Formula & Space group & Theory & Formation energy [eV per atom] & expt. \\
\hline
AuSn$_2$ & P$\bar{3}$m1 & r2SCAN+rVV10 & -0.07 & AuSn2 (Pbca): formation enthalpy = -42.5 kJ/mol (by solution calorimetry) \\
Au$_4$Ge$_3$ & I4$_1$/amd & r²SCAN & 0.12 & - \\
Ti$_3$Si$_2$N$_6$ & P$\bar{3}$m1 & r²SCAN & -1.55 & - \\
ReRuB$_4$ & P$\bar{6}$m2 & r²SCAN & -0.40 & - \\
Ge2MoN4 & P63/mmc & r²SCAN & -0.35 & - \\
Bi$_2$AlTe$_3$ & P$\bar{3}$m1 & r2SCAN+D4 & -0.27 & - \\
Ti2Nb3Cu2 & I4/mmm & r²SCAN & -0.06 & - \\
Mg$_2$Ti$_2$KrF$_{14}$ & P$\bar{1}$ & r²SCAN & -3.18 & - \\
ZrNb$_2$Te$_6$ & P$\bar{3}$1m & r2SCAN+D4 & -0.67 & - \\
rock-salt LaP & Fm-3m & r²SCAN & -1.82 & formation enthalpy = -72.2 kcal/mol (NaCl type) \\
MgRu & P4/mmm & r²SCAN & 0.16 & - \\
CuPdCl$_4$ & Pbam & r2SCAN+rVV10 & -0.72 & - \\
ScTiTaWC$_4$ & R3m & GGA-PBEsol & -0.64 & - \\
Li2In4Se4S & P-3m1 & r2SCAN+rVV10 & -0.86 & - \\
Tb$_4$As$_3$ & I$\bar{4}$3d & r2SCAN+rVV10 & -1.50 & - \\
ZrZn2 & P63/mmc & r²SCAN & -0.37 & ZrZn2 (Fd-3m): formation enthalpy = -148 kJ/mol, or -0.512 eV/atom (298 K) \\
pyrochlore thallium niobate & - & r2SCANh & -2.32 & - \\
Na$_3$CaCrRe$_3$B$_8$P$_{16}$ & R3m & HSE & -0.44 & - \\
AgIn$_5$Se$_8$ & P$\bar{4}$2m & r2SCAN+rVV10 & -0.62 & - \\
Te$_8$S & C2 & r2SCAN+rVV10 & 0.01 & - \\
Y$_8$P$_3$S$_4$ & C2/m & r²SCAN & -2.00 & - \\
ZnSnN2 & P-4m2 & r2SCAN+rVV10 & -0.14 & - \\
Lu4C3 & I-43d & r2SCAN+rVV10 & -0.51 & - \\
silver chromium thiophosphate & P312 & r²SCAN & -0.47 & - \\